Simulation summary

Crystal; Space group; System; Functional; Remark; Calculated band gap [eV]; observed
SrPb4Se4S; Immm; -; TASK; -; 1.89; -
C6H4S4; P-1; at 1.5 GPa; DSH; -; 3.38; -
rhombohedral ordered Ta0.25Nb0.75Fe2; R3m, rhombohedral; magnetic ordering: ferromagnetic; r²SCAN; -; 0.00; -
ZnHgV2O7; C2; C2 order with 100% unlike pairs; LDA+U; -; 2.12; -
rhombohedral Ga5N3As2; R3m, rhombohedral; -; LDA; -; 0.00; -
tetragonal intermetallic Mn4Fe4Ni; I4/mmm, tetragonal; -; PBEsol+DMFT; -; 0.00; -
AsSb; P63/mmc; -; r2SCAN+D3(BJ); -; 0.00; AsSb (R3m): band gap 0 eV (metallic, no gap)
monoclinic C12H28NiP2Se4; P21/c, monoclinic; at 3 GPa; rVV10; -; 0.90; -
triclinic ordered Ge2ZnO2Br1.5Cl0.5; P1, triclinic; at 2 GPa; HSE06; -; 3.11; -
triclinic C14H10N4S4; P-1, triclinic; at 1 GPa; HISS; -; 0.00; -
monoclinic indium orthotantalate; -; -; LDA; -; 3.53; -
trirutile zinc tantalate; -; -; HSE06; -; 4.43; ZnTa2O6 (Pbcn): band gap 4.36 eV
hexagonal intermetallic V2PtPdGa2; P-6m2, hexagonal; -; LDA; "not the ground state; doubtful"; 0.00; -
rhombohedral Al5B2P2As5; R3m, rhombohedral; under biaxial strain of +3% in the (0001) plane; PBEsol; -; 0.25; -
InN; F-43m; at 10 GPa; HSE06; -; 0.76; InN (zincblende, F-43m) at ambient pressure: band gap 0.61 eV (direct)
monoclinic Ti2MnSe3S3; Cm, monoclinic; -; LDA; -; 0.00; -
monoclinic intermetallic Fe2Pt2PdNi2; C2/m, monoclinic; -; TM; -; 0.00; -
Mn2CuIn; F-43m; -; PBEsol; -; 0.00; -
tetragonal ruthenium platinum palladium silicide (RuPtPdSi3); P4mm, tetragonal; -; LAK; -; 0.00; -
tetragonal strontium aluminum niobate; P4/mmm, tetragonal; ordered P4/mmm structure with 33% unlike-atom pairs; HSE06; -; 1.88; -
Ga4Al4TeSe7; P3m1; +1.5% biaxial strain in the (0001) plane, other dimensions held; rev-vdW-DF2; -; 0.79; -
monoclinic bismuth sulphide; P21/c, monoclinic; -; PBE0; -; 1.82; Bi2S3 (orthorhombic, Pnma): band gap 1.25 eV
WPdNi2Ge2; P4mm; +1.12% shear strain between [110] and [001]; LDA; -; 0.00; -
hexagonal iron gallium germanide (Fe3GaGe2); P6/mmm, hexagonal; -; rMS-RPBEl; -; 0.00; -
monoclinic intermetallic Ru7Ni3; C2/m, monoclinic; -; HSE06; -; 0.00; -
cubic intermetallic SrTiIrAl; F-43m, cubic; -; vdW-DF-cx; -; 0.32; -
cubic intermetallic Nb6MnMg; Pm-3, cubic; at the lattice parameters of Nb6MnAl; LDA; -; 0.00; -
tetragonal lanthanum palladium aluminum silicide (La2Pd4Al3Si); P-4m2, tetragonal; under biaxial strain of +0.8% in the (100) plane; HSE06; -; 0.00; -
tetragonal magnesium potassium tin sulfide (MgK2SnS4); P-42m, tetragonal; -; r²SCAN; -; 1.78; -
cubic magnesium orthogermanate; Fd-3m, cubic; -; PBE0; -; 5.88; Mg2GeO4 (spinel, Fd-3m): optical gap 5.1 eV (film, spectroscopic ellipsometry)
rhombohedral ordered Cs1.5K1.5P; R-3m, rhombohedral; -; SG4; -; 0.00; -
Ti9Cd3CN2; P-3m1; -; HISS; -; 0.00; -